Computed values

Formula & Symmetry & Case & experimental value & Theory & Result \\
\hline
Pb4CdS3Se2 & I4mm, No. 107 & at the lattice parameters of Pb4MgS3Se2 & - & HSE & calculated minimum direct band gap 1.026 eV \\
FeSi-type RuGe & - & +2.25% biaxial strain in (111), no Poisson relaxation & unstrained RuGe (B20 cubic, P213): band gap = 0.15 eV (ceramic, electrical resistivity) & LAK & calculated minimum direct band gap 0.285 eV \\
CuGaC4N4 & P-43m, No. 215 & +1.5% [111] uniaxial strain, lateral dimensions fixed & - & HSE & calculated minimum direct band gap 4.752 eV \\
orthorhombic barium disilicide & Pnma, No. 62 & -3% [010] uniaxial strain, lateral dimensions fixed & BaSi2 (Pnma): smallest direct gap = 1.39 eV (film, 500 nm, 295 K, direct absorption edge from photocurrent spectrum) & HSE & calculated minimum direct band gap 1.465 eV \\
BaSrAuSb & F-43m, No. 216 & - & - & HSE & calculated minimum direct band gap 1.364 eV; hole eff. mass (directional harmonic avg.) 0.237 mₑ; modulus of rigidity (Hill average) 20.08 GPa; E_Hill 50.59 GPa; elastic modulus C11 74.22 GPa; elastic modulus C12 15.50 GPa \\
Sc2S2Te & Immm & - & - & r2SCAN0 & calculated minimum direct band gap 3.108 eV \\
yavapaiite-type SrGeP2O8 & C2/m, No. 12 & - & - & B1WC & calculated minimum direct band gap 6.399 eV \\
Al5P3As2 & Imm2, No. 44 & - & - & LDA & calculated minimum direct band gap 1.245 eV \\
Au2HgSiSSe3 & Cm, No. 8 & at the lattice parameters of Ag2HgSiSSe3 & - & DD-RSH-CAM & calculated minimum direct band gap 1.462 eV \\
Y3Sc2GaN6 & P3m1, No. 156 & at the lattice parameters of Y3Sc2InN6 & - & GGA-PBEsol & calculated minimum direct band gap 0.918 eV \\
K2HOCl & P21/m, No. 11 & +1% uniaxial strain parallel to [001] & - & sX-LDA & calculated minimum direct band gap 5.027 eV \\
KLiTe & P-6m2 & - & - & GW (G₀W₀@HSE06) & calculated minimum direct band gap 3.921 eV \\
In4PAs3 & Pm, No. 6 & - & - & HSE & calculated minimum direct band gap 0.648 eV \\
2H-molybdenum ditelluride & - & -1.5% [0001] uniaxial strain, lateral dimensions fixed & unstrained MoTe2 (P63/mmc): smallest direct gap = 1.03 eV (room-temperature photoluminescence) & rev-vdW-DF2 & calculated minimum direct band gap 1.013 eV \\
B1 magnesium oxide & - & +1.6% [110] uniaxial strain, lateral dimensions fixed & unstrained MgO (cubic, Fm-3m): band gap = 7.5 eV & PBE0 & calculated minimum direct band gap 7.005 eV \\
Y2LuAlO6 & R-3 & - & - & HSE & calculated minimum direct band gap 5.848 eV \\
Mg3ZnSn2O8 & P-3m1, No. 164 & - & - & SCAN+rVV10 & calculated minimum direct band gap 2.144 eV \\
HgI2 & Cmc21 & at 1 GPa & HgI2 (P42/nmc) at ambient pressure: band gap = 2.13 eV & HSE06+D3 & calculated minimum direct band gap 2.991 eV \\
Rb2AcBiS4 & P2/m, No. 10 & at a pressure of 4 GPa & - & HSE & calculated minimum direct band gap 2.933 eV \\
Na2InGaS4 & I-4 & - & - & WC & calculated minimum direct band gap 2.193 eV \\
Ca2Al2Se5 & P-3m1, No. 164 & - & - & optB88-vdW & calculated minimum direct band gap 0.666 eV \\
Fr2KTl3Cl6 & Amm2, No. 38 & - & - & HSE & calculated minimum direct band gap 4.047 eV \\
Al4P3As & R3m & - & - & HSE & calculated minimum direct band gap 3.029 eV \\
AgLiIn2Se4 & I-4, No. 82 & - & - & HSE & calculated minimum direct band gap 1.782 eV \\